First-principles data

compound & symmetry & system & method & result & measured \\
\hline
In3IrO6 & R-3 & - & DFT-HSE06 & calculated minimum direct band gap 1.489 eV & - \\
rutile GeO2 & P42/mnm & -0.5% uniaxial strain along [100] & GW (G0W0 from PBE) & calculated minimum direct band gap 3.650 eV & unstrained GeO2 (rutile, P42/mnm): band gap = 4.68 eV (10 K, optical absorption) \\
Sn3AsO4F3 & P1 & constrained to the Ge3AsO4F3 lattice & DFT-PBEsol & calculated minimum direct band gap 3.159 eV & - \\
Mo3WSe8 & P-6m2 & - & DFT (LDA) & calculated minimum direct band gap 1.421 eV & - \\
HfSiO4 & I4_1/amd & (001)-plane biaxial strain: +1% & RS-DDH & calculated minimum direct band gap 8.316 eV & - \\
SnZr2SSe5 & Cm & (001)-plane biaxial strain: -0.8% & BEEF-vdW & calculated minimum direct band gap 0.464 eV & - \\
C3H5NS2 & P-1 & under 6 GPa pressure & HSE06+D3 & calculated minimum direct band gap 3.370 eV; directional harmonic mean hole mass ⟨1/m_h*⟩⁻¹ 0.875 mₑ & - \\
CsRbAgBi & P21/m & - & MS0 & calculated minimum direct band gap 1.082 eV & - \\
GaAlPAs & Pmm2 & -3% biaxial strain in the (001) plane & DFT-HSE06 & calculated minimum direct band gap 2.236 eV & - \\
Al2LuLaO6 & P-3m1 & - & DFT-r2SCAN & calculated minimum direct band gap 4.360 eV & - \\
Hg2Cd2Te3S & P1 & uniaxially strained by -3% along [001] & HSE03 & calculated minimum direct band gap 0.525 eV & - \\
MgCd4Zn3Se8 & P3m1 & on the lattice of MgCd4Zn3S8 & DFT-HSE06 & calculated minimum direct band gap 1.982 eV & - \\
CoSr3C3P2N & Pm & - & DFT-HSE06 & calculated minimum direct band gap 1.050 eV & - \\
Mg2Zn2SSe3 & R3m & on the lattice of Cd2Zn2SSe3 & DFT-r2SCAN & calculated minimum direct band gap 2.011 eV & - \\
C10H5Cl2NO2 & P-1 & at 2 GPa & GW (G0W0 from r²SCAN) & calculated minimum direct band gap 4.816 eV & - \\
Zn3P2O8 & P-1 & uniaxially strained by -0.75% along [010] & evGW0@PBEsol & calculated minimum direct band gap 6.404 eV & - \\
ZnHgSSe & P6_3mc & - & DFT-HSE06 & calculated minimum direct band gap 1.254 eV; median of the optical transition energies 6.136 eV & - \\
SnMg2O4 & Cmc2_1 & - & evGW0@PBEsol & calculated minimum direct band gap 4.996 eV & - \\
SnO2 & P-3m1 & - & DFT-HSE06 & calculated minimum direct band gap 3.591 eV & SnO2 (P42/mnm): band gap = 3.6 eV (300 K, optical) \\
Bi2Si3O9 & P6_3/m & under 6 GPa pressure & DFT-HSE06 & calculated minimum direct band gap 4.959 eV & - \\
C6H9N3S2 & P2_1 & - & HSE06+D3(BJ) & calculated minimum direct band gap 2.654 eV & - \\
CaBi2O4 & Fd-3m & - & sX-LDA & calculated minimum direct band gap 2.501 eV & - \\
NbLiCl6 & R-3 & - & DFT-HSE06 & calculated minimum direct band gap 3.273 eV & - \\
TiPbZnMgO6 & R3 & constrained to the MgZnPbMnO6 lattice & DFT-PBEsol & calculated minimum direct band gap 1.953 eV & - \\
Te2SeSO8 & Cm & ε = -2.4% along [100], all other strain components zero & DFT-HSE06 & calculated minimum direct band gap 4.449 eV; E(ε) − E(0) 2.850 meV per atom; longitudinal stress in uniaxial tension (+) or compression (−) -2.082 GPa & - \\
Mg2C & Fm-3m & -0.75% biaxial strain in the (001) plane & DFT-HSE06 & calculated minimum direct band gap 2.457 eV; directional harmonic mean hole mass ⟨1/m_h*⟩⁻¹ 0.634 mₑ; E(ε) − E(0) 1.432 meV per atom; mean in-plane stress (negative in compression) -2.359 GPa & - \\
TiS2Br2 & C2/m & - & CAM-B3LYP & calculated minimum direct band gap 4.992 eV & - \\
Rb2Ag2TiSe4 & C222 & - & PBE0 & calculated minimum direct band gap 3.264 eV; median of the optical transition energies 6.966 eV & - \\
Mg3AsCl3 & Pm & - & DFT-HSE06 & calculated minimum direct band gap 2.352 eV; directional harmonic mean hole mass ⟨1/m_h*⟩⁻¹ 0.528 mₑ & - \\
Bi4Cu3La3 & I-43d & uniaxially strained by +1% along [110] & DFT-HSE06 & calculated minimum direct band gap 0.577 eV & - \\
SO2 & P2_1 & - & HSE06+D3(BJ) & calculated minimum direct band gap 4.539 eV & - \\
Hf2ZrGeO8 & Cm & - & DFT-HSE06 & calculated minimum direct band gap 5.726 eV & - \\